Calculated properties

ZrCoCu2 (I4/mmm) by r²SCAN => lattice constant a 3.598 Å, lattice constant c 8.305 Å
Ba2 Nb1 O6 Tb1 (No. 87) by GGA-PBEsol => volume 15 Å³/atom; vs expt.: volume 15.19 Å³/atom (diffraction)
C3 N2 Zr5 (No. 166), neutral N vacancy (VN), supercell of 40 atoms by GGA-PBEsol => density of states within about 0.4 eV of the Fermi level 0.230 states/eV per atom
Mn1 Ni1 Sn1 (No. 216) by r²SCAN => calculated band gap 0.0 eV